| crystal | symmetry | system | lab value | theory | remark | result |
|---|---|---|---|---|---|---|
| cubic Zn2W3O8 | P213 | temperature: 300, grain: 50 | - | Boltzmann equation in PET-MAD, on a structure that the potential relaxed and DFT didn't | - | mean LTC in 50 nm grains at 300 K from Boltzmann transport calculations using a machine-learned force field 2.41 W/m·K |
| tetragonal BaGeP2 | I-42d | temperature: 300 | - | r2SCAN+rVV10 | - | lattice contribution to the thermal conductivity at 300 K, maximized over direction (Boltzmann equation, r2SCAN functional) 1.88 W/m·K; direction-averaged phonon thermal conductivity of the isotopically pure crystal at 300 K from the Boltzmann transport equation with r2SCAN 1.65 W/m·K; Γ_4ph/Γ_total of heat-carrying phonons at 300 K (r2SCAN, BTE) 14.8 %; Λ at κ_cum/κL = 0.5 (r2SCAN phonon BTE, 300 K) 23.5 nm; BTE-calculated LTC along the a axis at 300 K using r2SCAN 1.88 W/m·K; κph(300 K) parallel to b from the Peierls–Boltzmann equation at the r²SCAN level 1.88 W/m·K |
| Sc3ON | R-3 | (11-26) surface | - | r²SCAN | - | surface energy per unit area 1.37 J/m² |
| rhombohedral MgAuInS3 | R3m | - | - | a fit to the RPA's screening (on r2SCAN's bands) | - | inverse screening length 1.24 Å⁻¹ |
| Tl4(TeO3)3 | R3 | (2-1-13) surface | - | r²SCAN | perhaps lowered by a distortion | surface energy per unit area 0.26 J/m² |
| monoclinic Na3Li2Cu3Ti4O12 | C2/m | - | - | r2SCAN+U | - | bulk elastic modulus 114 GPa |
| trigonal Mo2SeS3 | P3m1 | - | - | a model fitted to full electron-phonon transport (PBEsol, on bands fitted to HSE06's) | - | maximum p-type power factor (direction-averaged, from a model fitted to full matrix elements) 18 μW/(cm K²) |
| perovskite SrHfS3 | Pnma | wavelength: 355, thickness: 2000, diameter: 80, bias: 5, gap: HSE06, bands: semilocal | - | AMSET (on r2SCAN's bands) | - | photodiode electron mobility μn 31.1 cm² V⁻¹ s⁻¹; mobility μp of holes in the photodiode material 24.6 cm² V⁻¹ s⁻¹ |
| trigonal ZnTiN2 (zinc titanium nitride) | P3m1 | - | - | GGA-PBEsol | - | volume per atom 10.4 A^3/atom |
| orthorhombic InCl (indium(I) chloride) | Cmcm | - | - | r²SCAN | - | bulk elastic modulus 15 GPa |
| Ta2OsIr3Zn2 | P42/nnm | - | - | r²SCAN | - | mass per unit volume 17.61 g/cm3; energy relative to competing phases 37 meV atom⁻¹; E_coh 6.52 eV atom⁻¹; density of states at the Fermi energy 0.29 per eV per atom |
| triclinic CsIr3Te8 | P-1 | - | - | r²SCAN | - | mass per unit volume 7.55 g/cm3; energy relative to competing phases 33 meV atom⁻¹; E_coh 3.78 eV atom⁻¹ |
| hollandite-type KV4O8 | - | - | - | r²SCAN | - | maximum local magnetic moment 0.99 μB; μ0M 0.41 T; absolute spin polarisation at the Fermi level 100 %; E(lowest non-FM order) − E(FM) 16 meV per magnetic atom |
| orthorhombic CuPd2O3 | Cccm | temperature: 300 | - | r2SCAN+rVV10 | - | Γ_4ph/Γ_total of heat-carrying phonons at 300 K (r2SCAN, BTE) 10.2 %; Λ at κ_cum/κL = 0.5 (r2SCAN phonon BTE, 300 K) 185.8 nm |
| Mo2CCl2 | P-3m1 | - | - | HSE06+D3 | - | total magnetic moment per atom 0.00 μB per atom |
| (111) cubic TcBe3 surface | Pm-3m | - | - | r²SCAN | - | electron work function 5.14 eV |
| monazite-type lanthanum vanadate | - | - | band gap = 3.5 eV (monoclinic monazite, powder) | HSE | - | computed smallest direct gap 5.25 eV; computed Eg^SOC 5.15 eV |
| rhombohedral ScHfN2 | R-3m | spin-orbit: if heavy | - | the bands' velocities (r2SCAN, with PBEsol's spin-orbit correction) | - | bare plasma frequency from the r2SCAN functional, after any correction for spin-orbit effects 6.74 eV |
| KCaVO4 | P21/c | temperature: 300 | - | r²SCAN | - | κph ∥ c (300 K, BTE, r2SCAN) 0.94 W/m·K |
| (100) orthorhombic GaTi3Ge3TaO16 surface | Cmmm | - | - | r²SCAN | - | surface energy per unit area 1.44 J/m² |
| Sc4In2O9 | P-3c1 | - | - | r²SCAN | - | ΔHf -3.14 eV atom⁻¹ |
| anti-NiAs-type rhodium monoboride | - | - | - | r²SCAN | - | bulk elastic modulus 295 GPa |
| tetragonal Sr7Ca4W2Re2O24 | I41/a | - | - | r²SCAN | - | ΔHf -2.85 eV atom⁻¹ |
| orthorhombic Sr2Ga2O5 | Pbca | - | - | r2SCANh | - | total magnetic moment per atom 0.00 μB per atom |
| Ca2InO(OH)3 | P3m1 | - | - | r²SCAN | - | total magnetic moment per atom 0.00 μB per atom |
| trigonal Sn2Sb2Te2Se3 | P-3m1 | - | - | r²SCAN | - | mass per unit volume 5.97 g/cm3; energy relative to competing phases 17 meV atom⁻¹; E_coh 2.93 eV atom⁻¹ |
| rhombohedral Hg3SbO2F6 | R-3m | - | - | r2SCAN+rVV10 | - | ΔHf -1.60 eV atom⁻¹ |
| orthorhombic TiVPt4 | Pmmm | - | - | r²SCAN | - | r2SCAN electron-phonon resistivity at 300 K in the lowest-resistivity direction 10.41 uOhm cm; r2SCAN electrical resistivity anisotropy ratio (max/min) 5.44; r2SCAN electron-phonon resistivity at 77 K in the Ziman approximation 2.96 uOhm cm; phonon-limited (1/ρ)(dρ/dT) at T = 300 K from r2SCAN 0.362 % per K; r2SCAN Drude scattering time τ at 300 K 9.8 fs; unscreened plasma frequency ωp from the r²SCAN functional 5.18 eV |
| Al4O3(AsO4)2 | R32 | - | - | r2SCAN+D4 | - | ΔHf -2.43 eV atom⁻¹ |
| CO2-III | Cmce | - | CO2 (alpha-CO2 (cubic), Pa-3): highest zone-centre phonon = 2344 cm⁻¹ (film, 65 K, infrared transmission spectroscopy) | HSE06+D3 | - | frequency of the highest-intensity Raman-active mode at the HSE06 level 96 cm-1; absolute Raman efficiency of the dominant line above 50 cm⁻¹ at the HSE06 level 155.5 10⁻⁹ per cm and steradian; total Raman scattering efficiency above 50 cm⁻¹ (HSE06, LO modes excluded) 298.6 10⁻⁹ per cm and steradian; HSE06 area fraction of the strongest peak in the Raman spectrum 52 %; frequency of the highest optical mode at Γ calculated with the HSE06 hybrid functional, neglecting LO–TO splitting 2426 cm-1 |
| RuRh3Be16Al4 | P-43m | - | - | r²SCAN | - | mass per unit volume 4.85 g/cm3; energy relative to competing phases -10 meV atom⁻¹; E_coh 4.63 eV atom⁻¹; density of states at the Fermi energy 0.14 per eV per atom |
| cubic In3Se4 | Fd-3m | - | - | r²SCAN | - | total magnetic moment per atom 0.00 μB per atom |